Simulation summary

r²SCAN predicts that SrLuMgGa2Se6F (P312) has an ε∞ (r2SCAN) of 5.27. r²SCAN+rVV10 predicts that Pt2InGaAl (P3m1) has a ρ of 11.61 g cm⁻³, an energy relative to competing phases of 75 meV atom⁻¹, an atomisation energy per atom of 5.06 eV atom⁻¹ and a DOS(EF) of 0.18 per eV per atom. HSE06 predicts that BS (C2/m, monoclinic) has a computed band gap of 3.3 eV. Measurements on BS (rhombohedral layered r-BS, R-3m) find a band gap of 3.1 eV (powder, 300 K, UV-visible absorption spectroscopy). the study of adsorption in HSE06 (starting from r²SCAN's structures) gives the (100) orthorhombic Cr2Mo3O12 surface (slab: large) an O adsorption energy (HSE06) of 2.89 eV. r²SCAN gives Mo2CoAl3 (P63/mmc, hexagonal) a shear modulus G of 130 GPa and a modulus of elasticity of 318 GPa. r²SCAN gives the (11-20) Re7MnB16 surface (P-6m2, hexagonal) (NSP calculation) a vacuum work function of 4.8 eV. r²SCAN gives Y5Si3 (I4/mcm) (element: Si) a surface energy of the most stable facet and termination of 1.01 J m-2 and a plan-view Si share of the lowest-surface-energy plane of 29 %. r²SCAN gives Sr2Mg2ON2 (R-3m) a shear modulus G of 70 GPa and a modulus of elasticity of 171 GPa. HSE06 gives Ba2SrMgTa2O9 (P3m1, trigonal) a computed band gap of 4.9 eV. r²SCAN+rVV10 predicts that Cd4Te3S (Pmm2) has a net magnetization of 0.0 μ_B/atom. r²SCAN predicts that the (0001) Ti2W2Au2C3 surface (P-3m1, trigonal) has a vacuum work function of 4.9 eV. r²SCAN gives Tm4Ir3Pt9 (Pm-3m, cubic) an E_f of -1.0 eV atom⁻¹. r²SCAN+rVV10 predicts that BaSrC3 (Cm, monoclinic) has a net magnetization of 0.0 μ_B/atom. r²SCAN gives YAl2 (Cmmm) a ρ of 3.80 g cm⁻³, an energy relative to competing phases of 188 meV atom⁻¹, an atomisation energy per atom of 4.16 eV atom⁻¹ and a DOS(EF) of 0.51 per eV per atom. When YAl2 (Fd-3m) is measured, the density is 3.933 g/cm³ (X-ray density). r²SCAN+U predicts that Ca7YCr7SiO32 (I222, orthorhombic) (remark: the magnetic order is undecided) has a maximum local magnetic moment of 0.19 Bohr magnetons, a saturation magnetization of 0.02 T and a magnetic energy difference ΔE = E_other − EFM (lowest-energy other order) of 0.0 meV per magnetic atom. r²SCANh gives Zn4Be12PoSe15 (R3m, rhombohedral) a mean atomic volume of 19 Å³ per atom. r²SCANh predicts that Cu2CdSiTe2S2 (C2, monoclinic) has a computed band gap of 1.6 eV. r²SCAN+rVV10 predicts that the (010) Zn6In5GaAs6Te6 surface (Pmm2, orthorhombic) has an E_surf of 0.4 J m-2. DD-r²SCANH with spin-orbit coupling predicts that SrCa2Al2N4 (C2, monoclinic) has a computed band gap of 4.2 eV. r²SCAN gives the (2-1-13) Li3Ag2AuGa6O12 surface (P-31m, trigonal) (remark: may be polar) an E_surf of 1.1 J m-2. r²SCAN+rVV10 gives Sn31MoSe32 (Cm, monoclinic) a bulk elastic modulus of 31 GPa. r²SCAN gives RhPt3Si2 (P-4m2, tetragonal) a ρ of 13.68 g cm⁻³, an atomisation energy per atom of 6.15 eV atom⁻¹ and a DOS(EF) of 0.141 per eV per atom. r²SCAN+U predicts that KFeGe2SiO8 (P-1) has a shear modulus G of 20 GPa and a modulus of elasticity of 53 GPa. HSE06 predicts that GdCu8Mg3VSi3Te4Se12 (Pm, monoclinic) has a computed band gap of 1.0 eV. r²SCAN gives Ti4Hg2AlN2 (R3m) a bulk elastic modulus of 143 GPa. r²SCAN+rVV10 predicts that Ag3VSe4 (Pmn21) has a ρ of 5.80 g cm⁻³, an energy relative to competing phases of 59 meV atom⁻¹ and an atomisation energy per atom of 3.49 eV atom⁻¹. r²SCAN predicts that Mn10AlSi9N20 (I-4, tetragonal) has a net magnetization of 0.0 μ_B/atom. r²SCAN gives Zr2CoAl3 (P63/mmc, hexagonal) a maximum local magnetic moment of 1.24 Bohr magnetons, a saturation magnetization of 0.30 T, an unsigned degree of spin polarisation at EF of 7 % and a magnetic energy difference ΔE = E_other − EFM (lowest-energy other order) of 37 meV per magnetic atom. r²SCAN gives the (110) Cu16Cd7PdSi8Te8S24 surface (Cm, monoclinic) an E_surf of 0.4 J m-2. r²SCAN+rVV10 gives the (10-10) BaGe3 surface (P63/mmc, hexagonal) a vacuum work function of 2.1 eV. r²SCAN predicts that IrAs2 (P2/c, monoclinic) has an E_f of -0.5 eV atom⁻¹. r²SCAN predicts that Pb5Tc2O12 (C2/c, monoclinic) has a bulk elastic modulus of 10 GPa.